Simulation summary

formula; space group; case; theory; remark; result; observed
aluminum arsenate (AlAsO₄); I4₁/amd; -; DFT (r2SCAN); -; calculated bandgap 3.7 eV; -
half-Heusler yttrium platinum antimonide; -; -; DFT (PBEsol); -; mean atomic volume 23 Å³ per atom; volume 23.05 Å³/atom (diffraction)
SrCaAsBr; R3m; -; PET-MAD-S 1.6+D3(BJ) (machine-learned potential); -; mean atomic volume 30 Å³ per atom; -
MoVN₂; P6̄; -; DFT (PBEsol); -; "ρ 7.951 g/cc; average distance from each atom to its closest neighbor 2.086 Å; lattice parameter a 4.827 Å; length of lattice vector c 5.431 Å; average Mo-site bond length (6 nearest neighbors) 2.128 Å"; -
La₂Rh₂Ag; P2/m; biaxially strained by +2.4% in the (001) plane; DFT (r2SCAN); -; mean atomic volume 24 Å³ per atom; -
MgCu; Cmcm; -; hybrid DFT (HSE06); doubtful: it includes the strain energy of another functional's geometry; ΔE_f -0.1 eV/atom; -
Hg4CdSeTe4; R3m; +1.2% shear strain between [11-20] and [0001]; DFT (r2SCAN); -; "average distance from each atom to its closest neighbor 2.791 Å; shortest bond length from Te to its first coordination sphere 2.824 Å; longest Te bond length in the first coordination shell 2.853 Å"; -
Ca₃Mn₂O₅; Immm; -; rigid-ion Morse (force field); doubtful: it relaxed to a cell whose proportions differ from the given one's by over 8%; mean atomic volume 13 Å³ per atom; -
ordered AuIn₀.₅Al₁.₅; P4̄m2; -; hybrid DFT (HSE06); -; bulk modulus B_0 104 GPa; -
Hf2InN; R3m; -; DFT (r2SCAN); -; "average DOS within approximately ±0.2 eV of the Fermi level 0.339 states/eV per atom; average electron speed at the Fermi level 5.321 10⁵ m/s; direction-averaged ω_p 4.053 eV; ab-plane unscreened plasma frequency 4.440 eV; Drude plasma energy ħω_p along the c axis 3.141 eV; ρ × λ (directional average) 17.25 10⁻¹⁶ Ω m²"; -
ordered Ge₀.₂₅Si₀.₇₅; P4̄m2; pressurized to 1 GPa; DFT (r2SCAN); -; "wavenumber of the lowest-lying optical phonon at the Brillouin zone centre (negative if imaginary) 127.0 cm-1; κ_l,avg (300 K) 89.73 W/(m·K); in-plane (⊥ c) lattice thermal conductivity at 300 K 95.34 W/(m·K); orientation-averaged phonon thermal conductivity at 300 K for isotopically pure material 100.5 W/(m·K)"; Ge0.25Si0.75 (alloy, amorphous): thermal conductivity 0.76 W/(m K) (298 K, sputtered film, out-of-plane), thermal conductivity 0.76 W/(m K) (298 K, cross-plane, sputtered film)
NaCa₄B₃N₆; Im3̄m; -; SG4; without LO-TO splitting; highest-frequency Γ mode without LO–TO splitting 1757 cm-1; -
Pb₃ZnS₄; P4/mmm; -; TASK; -; m_h* (harmonic average over directions) 0.198 mₑ; -
indium antimonate (InSbO₄); P2₁/c; -; DFT (r2SCAN); -; "ρ 6.809 g/cc; average distance from each atom to its closest neighbor 2.000 Å; lattice parameter a 5.756 Å; length of lattice vector b 4.801 Å; length of lattice vector c 5.692 Å; conventional-cell β 111.2 deg"; InSbO4 (tetragonal, P42/mnm): density 6.89 g/cm³ (calculated from lattice parameters)
BaLaNi2P2; P-3m1; -; SevenNet-l3i5 (machine-learned potential); -; bulk modulus B_0 95 GPa; -
Sr₂HfS₄; Pbam; -; DFT (PBEsol); without LO-TO splitting; highest-frequency Γ mode without LO–TO splitting 330 cm-1; -